Simulation summary

Measurements on Mo (Im-3m) find a volume of 15.59 Å³/atom (diffraction). According to MACE-MPA-0 (machine-learned potential), molybdenum (Im-3m, No. 229) has an average volume per atom of 16 A^3/atom.
At the PBE level, a (110)-oriented Cu3Zn surface (Pmmm, No. 47) (6.3 Å thick film) shows a WF of 4.7 eV.
At the AM05 level, ordered Mg0.5Hg0.5S (R3m, No. 160) (+1.5% in-plane biaxial strain, (0001)-oriented (pseudocubic {111})) shows a computed max. energy gap near EF of 0.884 eV and a computed E_LUMO − E_HOMO of 0.884 eV.
According to r2SCAN+rVV10, a (110)-oriented HfTiGe2Si2 surface (F222, No. 22) (6.4 Å thick film) has a density of states within about 0.2 eV of the Fermi energy of 0.414 states/eV per atom.
In the lab, SnO2 (P42/mnm) shows a band gap of 3.6 eV (n-type). According to HSE06@PBE, a (0001)-oriented tin dioxide surface (P3121, No. 152) (6.3 Å thick film) has a computed minimum vertical band gap of 2.992 eV.
At the LDA (VWN) level, palladium (Fm-3m, No. 225) shows a density of states within about 0.2 eV of the Fermi energy of 2.127 states/eV per atom and a mean Fermi speed of 2.981 10⁵ m/s.
At the rev-vdW-DF2 level, an I substitutional on Se (site 1 of 4) in Pt3TeSSe4 (Cm, No. 8) (substitution level 1/12) shows a density of states within about 0.4 eV of the Fermi energy of 0.334 states/eV per atom.
At the LDA level, a S substitutional on P (site 3 of 6) in Nb4CP3 (P3m1, No. 156) (16.7% S doping) shows a density of states within about 0.4 eV of the Fermi energy of 0.465 states/eV per atom.
At the PBE level, a (11-20)-oriented yttrium cobaltite surface (R-3c, No. 167) (10.6 Å thick film) shows a VBM depth below vacuum of 4.9 eV.
At the MACE-MPA-0 (machine-learned potential) level, the neutral O vacancy (site 1 of 3) in ordered Ge0.25Si0.75O2 (C2/m, No. 12) (36-atom cell, μi = μi(pure element)) shows a formation energy of 5.8 eV.
According to LDA, neutral H at an interstitial site in rutile titanium dioxide (P42/mnm, No. 136) (24-atom supercell) has a largest atomic shift in the host crystal of 0.275 angstrom.
At the PET-OMat-S (machine-learned potential) level, HfZr2N3 (Immm, No. 71) shows an average volume per atom of 12 A^3/atom.
According to vdW-DF2, a neutral Cu interstitial in alpha-Sn (Fd-3m) (32-atom cell) has a density of states within about 0.4 eV of the Fermi energy of 0.203 states/eV per atom.
According to r2SCAN+D3(BJ), a (100)-oriented Al3P2As surface (Pmn21, No. 31) (7.9 Å thick film) has a computed energy gap of 1.7 eV.
According to LDA, a sheet of PbTiCl6 (R3, No. 146) (2-layer-thick film) has a cleaving energy of 0.2 J m⁻².
At the PBEsol+D3(BJ) level, a sheet of InSbSTe2 (R3m) (2 layers) shows a cleaving energy of 0.6 J m⁻².
According to PBEsol, a K substitutional on Sr in SrBe3O4 (P-62c, No. 190) (substitution level 1/6) (remark: doubtful: it includes the strain energy of another functional's geometry) has a substitutional energy of 4.7 eV.
At the PBE level, MnFe3 (Cmmm, No. 65) shows a lowest ω_opt(Γ) (< 0 if imaginary) of 108.8 cm^-1.
At the PBE+D3 level, a (0001)-oriented phenacite-type germanium nitride surface (7.7 Å thick film) (remark: doubtful: it includes the strain energy of another functional's geometry) shows a surface formation energy of 2.2 J m⁻².
According to optB88-vdW, a (001)-oriented surface of hessite (silver telluride) (3.8 Å thick film) (remark: doubtful: it includes the strain energy of another functional's geometry) has a surface formation energy of 0.7 J m⁻².
In the lab, Fe (Im-3m) shows a volume of 11.78 Å³/atom (298 K, diffraction). According to MACE-MPA-0 (machine-learned potential), bcc Fe (Im-3m) has an average volume per atom of 12 A^3/atom.
At the HSE06 level, Hf2ZrS5Se (P3m1) shows a computed max. energy gap near EF of 1.083 eV and a computed E_LUMO − E_HOMO of 1.083 eV.
At the r²SCAN level, ordered Al0.75In0.25 (Pm-3m, No. 221) (remark: doubtful: it includes the strain energy of another functional's geometry) shows a formation enthalpy of 0.2 eV per atom.
At the PBE level, an Al substitutional on Ge in ordered Sn0.5Ge0.5O2 (Pmn21, No. 31) (substitution level 1/4) (remark: doubtful) shows a net spin magnetisation per cell of 0.122 μB and a largest on-site spin moment of 0.016 μB.
At the PBE level, CdPbSnS3 (Pm, No. 6) (remark: doubtful: the gap is so narrow that the bands may be inverted) shows a directional harmonic mean hole mass ⟨1/mh*⟩⁻¹ of 0.129 m₀.
At the PBE level, In2GaAl2As5 (R3m, No. 160) shows a bulk modulus K of 56 GPa.
As measured, AlSb (cubic, F-43m) has an electron affinity of 3.6 eV. At the PBE level, a (10-10)-oriented wurtzite aluminum antimonide surface (3.8 Å thick film) shows a conduction band minimum below the vacuum level of 3.4 eV.
At the PBEsol level, a (001)-oriented rock-salt titanium nitride surface (Fm-3m, No. 225) (16.8 Å thick film) shows a density of states within about 0.2 eV of the Fermi energy of 0.408 states/eV per atom.
At the r2SCAN+rVV10 level, PdNiGe2 (Pmn21, No. 31) shows a density of states within about 0.2 eV of the Fermi energy of 0.304 states/eV per atom.
At the HSEsol level, a sheet of ordered GeSe0.5S0.5 shows a VBM depth below vacuum of 5.0 eV.
According to PBEsol, a (11-20)-oriented CdZnSSe surface (P3m1, No. 156) (6.1 Å thick film) has a nearest-neighbor distance averaged over all atoms of 2.356 angstrom, a z_max − z_min of the slab's atomic positions of 4.352 angstrom and a minimum distance between any two atoms of 2.241 angstrom.
According to WC, a (001)-oriented manganese disulfide surface (Pa-3, No. 205) (5.4 Å thick film) has a computed energy gap of 0.0 eV.